MACE-MPA-0 (machine-learned potential) gives Mn2CoCuSb2 [P-4m2] a VRH shear modulus G of 43.84 GPa, a Young's modulus E in the Hill approximation of 112.4 GPa, a single-crystal elastic constant C11 of 157.2 GPa, a single-crystal elastic constant C12 of 53.15 GPa, a single-crystal elastic constant C13 of 59.18 GPa and a single-crystal elastic constant C33 of 120.2 GPa.

PET-OMAD-S (machine-learned potential) gives S$_3$Sn$_4$Te [No. 166] a VRH shear modulus G of 23.40 GPa, a Young's modulus E in the Hill approximation of 61.21 GPa, a single-crystal elastic constant C11 of 84.08 GPa, a single-crystal elastic constant C12 of 27.64 GPa, a single-crystal elastic constant C13 of 47.06 GPa and a single-crystal elastic constant C33 of 66.19 GPa.

MACE-MPA-0 (machine-learned potential) predicts that CaGe$_2$HfMg [No. 65] has a VRH shear modulus G of 49.60 GPa and a Young's modulus E in the Hill approximation of 122.9 GPa.

EAM (force field) gives Fe2PtPd [Pmm2] a VRH shear modulus G of 40.40 GPa, a Young's modulus E in the Hill approximation of 112.6 GPa, a ν (Hill average) of 0.393, a v$_L$ (polycrystal) of 4.152 km/s, a polycrystalline shear wave velocity of 1.743 km/s and a Debye temperature Θ$_D$ from the average sound velocity of 250.2 K.

PET-OMAD-S (machine-learned potential) gives Cd$_5$S$_5$SeZn [No. 156] a VRH shear modulus G of 17.98 GPa, a Young's modulus E in the Hill approximation of 49.02 GPa, a single-crystal elastic constant C11 of 82.68 GPa, a single-crystal elastic constant C12 of 50.32 GPa, a single-crystal elastic constant C13 of 42.04 GPa and a single-crystal elastic constant C33 of 104.8 GPa.

PET-OMAD-S (machine-learned potential) predicts that γ-Ge$_3$N$_4$ has a VRH shear modulus G of 157.1 GPa, a Young's modulus E in the Hill approximation of 380.3 GPa, a single-crystal elastic constant C11 of 358.6 GPa, a single-crystal elastic constant C12 of 149.0 GPa and a single-crystal elastic constant C44 of 206.0 GPa. In experiments on it, the shear modulus is 141 GPa (γ, spinel, nanoindentation).

PBEsol gives CdSe$_2$Zn [No. 156] a VRH shear modulus G of 19.64 GPa, a Young's modulus E in the Hill approximation of 52.81 GPa, a single-crystal elastic constant C11 of 80.97 GPa, a single-crystal elastic constant C12 of 44.18 GPa and a single-crystal elastic constant C13 of 38.71 GPa.

PET-MAD-S 1.6 (machine-learned potential) gives cubic perovskite PbSnO3 [Pm-3m] a VRH shear modulus G of 88.46 GPa, a Young's modulus E in the Hill approximation of 225.3 GPa, a single-crystal elastic constant C11 of 299.8 GPa, a single-crystal elastic constant C12 of 99.03 GPa and a single-crystal elastic constant C44 of 81.28 GPa.

MACE-MPA-0 (machine-learned potential) gives In3Al2P5 [R3m] a VRH shear modulus G of 34.68 GPa, a Young's modulus E in the Hill approximation of 90.92 GPa, a single-crystal elastic constant C11 of 135.8 GPa, a single-crystal elastic constant C12 of 57.00 GPa, a single-crystal elastic constant C13 of 46.98 GPa and a single-crystal elastic constant C33 of 147.3 GPa.

CHGNet 0.3.0 (machine-learned potential) gives Cd$_2$Hf [No. 227] a VRH shear modulus G of 29.23 GPa, a Young's modulus E in the Hill approximation of 81.83 GPa, a single-crystal elastic constant C11 of 170.5 GPa, a single-crystal elastic constant C12 of 119.1 GPa, a single-crystal elastic constant C44 of 31.84 GPa and a ν (Hill average) of 0.400.

PET-OMat-S+D3(BJ) (machine-learned potential) predicts that SnSSe [P-3m1] has a VRH shear modulus G of 16.72 GPa, a Young's modulus E in the Hill approximation of 41.83 GPa, a single-crystal elastic constant C11 of 103.8 GPa, a single-crystal elastic constant C12 of 33.78 GPa, a single-crystal elastic constant C13 of 12.67 GPa and a single-crystal elastic constant C33 of 18.32 GPa.

PET-OMat-S (machine-learned potential) predicts that CP$_2$W$_3$ [No. 155] (on the lattice of Ta3CP2) has a VRH shear modulus G of 107.3 GPa, a Young's modulus E in the Hill approximation of 266.6 GPa, a single-crystal elastic constant C11 of 282.1 GPa, a single-crystal elastic constant C12 of 97.99 GPa, a single-crystal elastic constant C13 of 106.8 GPa and a single-crystal elastic constant C33 of 376.4 GPa.

SevenNet-0 (machine-learned potential) gives CGeSn$_2$ [No. 115] (remark: doubtful: it relaxed to a cell whose proportions differ from the given one's by over 8%) a VRH shear modulus G of 19.48 GPa, a Young's modulus E in the Hill approximation of 53.16 GPa, a single-crystal elastic constant C11 of 92.53 GPa, a single-crystal elastic constant C12 of 47.97 GPa, a single-crystal elastic constant C13 of 54.27 GPa and a single-crystal elastic constant C33 of 89.98 GPa.

PET-MAD-S 1.6 (machine-learned potential) gives MoRh$_9$ [No. 187] a VRH shear modulus G of 106.8 GPa, a Young's modulus E in the Hill approximation of 279.9 GPa, a single-crystal elastic constant C11 of 400.7 GPa, a single-crystal elastic constant C12 of 159.1 GPa, a single-crystal elastic constant C13 of 161.6 GPa and a single-crystal elastic constant C33 of 448.6 GPa.

MEAM (force field) predicts that CoFeNi$_2$ [No. 12] has a VRH shear modulus G of 86.07 GPa, a Young's modulus E in the Hill approximation of 227.0 GPa, a ν (Hill average) of 0.319, a v$_L$ (polycrystal) of 6.145 km/s, a polycrystalline shear wave velocity of 3.170 km/s and a Debye temperature Θ$_D$ from the average sound velocity of 471.6 K.

SevenNet-l3i5 (machine-learned potential) gives N$_5$Nb$_2$Ta$_2$Ti [No. 12] a VRH shear modulus G of 68.77 GPa, a Young's modulus E in the Hill approximation of 190.2 GPa, a ν (Hill average) of 0.383, a v$_L$ (polycrystal) of 5.929 km/s, a polycrystalline shear wave velocity of 2.579 km/s and a Debye temperature Θ$_D$ from the average sound velocity of 393.7 K.

LDA predicts that 2H-Te$_2$W has a VRH shear modulus G of 43.39 GPa, a Young's modulus E in the Hill approximation of 102.8 GPa, a single-crystal elastic constant C11 of 153.1 GPa, a single-crystal elastic constant C12 of 31.94 GPa and a single-crystal elastic constant C13 of 19.27 GPa. In the lab, Te2W (Pmn21) shows a Young's modulus of 149.1 GPa (monolayer).

SevenNet-l3i5 (machine-learned potential) gives Ga$_2$N$_7$Sc$_5$ [No. 12] a VRH shear modulus G of 113.7 GPa and a Young's modulus E in the Hill approximation of 284.9 GPa.

PBE gives GeSi [No. 6] a VRH shear modulus G of 55.15 GPa, a Young's modulus E in the Hill approximation of 132.7 GPa, a ν (Hill average) of 0.203, a calculated Vickers hardness (empirical relation) of 8.328 GPa and a v$_L$ (polycrystal) of 6.225 km/s.

PBEsol predicts that 2H-AsGa has a VRH shear modulus G of 42.78 GPa, a Young's modulus E in the Hill approximation of 106.6 GPa, a single-crystal elastic constant C11 of 132.9 GPa, a single-crystal elastic constant C12 of 45.24 GPa and a single-crystal elastic constant C13 of 29.15 GPa. When AsGa (F-43m) is measured, the Young's modulus is 118 GPa. When AsGa (phase not stated) is measured, the shear modulus is 46.6 GPa (isotropic average).

SevenNet-0 (machine-learned potential) gives AuScSe$_2$ [No. 156] (remark: doubtful: it relaxed to a cell whose proportions differ from the given one's by over 8%) a VRH shear modulus G of 5.51 GPa, a Young's modulus E in the Hill approximation of 15.00 GPa, a single-crystal elastic constant C11 of 53.44 GPa, a single-crystal elastic constant C12 of 34.91 GPa, a single-crystal elastic constant C13 of 4.58 GPa and a single-crystal elastic constant C33 of 14.89 GPa.

r2SCAN predicts that hexagonal Si$_2$W [No. 181] has a VRH shear modulus G of 165.4 GPa, a Young's modulus E in the Hill approximation of 402.8 GPa, a single-crystal elastic constant C11 of 465.5 GPa, a single-crystal elastic constant C12 of 82.20 GPa, a single-crystal elastic constant C13 of 150.0 GPa and a single-crystal elastic constant C33 of 446.9 GPa. As measured, Si2W (I4/mmm) has a shear modulus of 204 GPa. As measured, Si2W (tetragonal, I4/mmm) has a Young's modulus of 438 GPa.

PET-OMAD-S (machine-learned potential) gives Al$_2$InN$_4$Y [No. 10] a VRH shear modulus G of 121.7 GPa, a Young's modulus E in the Hill approximation of 302.0 GPa, a ν (Hill average) of 0.240, a v$_L$ (polycrystal) of 7.685 km/s, a polycrystalline shear wave velocity of 4.493 km/s and a Debye temperature Θ$_D$ from the average sound velocity of 671.1 K.

PET-OMAD-S (machine-learned potential) predicts that Mo$_5$W$_3$ [No. 5] has a VRH shear modulus G of 103.1 GPa, a Young's modulus E in the Hill approximation of 274.8 GPa, a ν (Hill average) of 0.332, a v$_L$ (polycrystal) of 5.449 km/s, a polycrystalline shear wave velocity of 2.731 km/s and a Debye temperature Θ$_D$ from the average sound velocity of 365.9 K.